How well do first-principles methods describe Fe7(HPO4)4(PO4)2 (P-1)?

Volume. In the lab it is 10.49 Å³/atom (293 K, diffraction). Calculations give 10.67 Å³/atom with r2SCAN+U.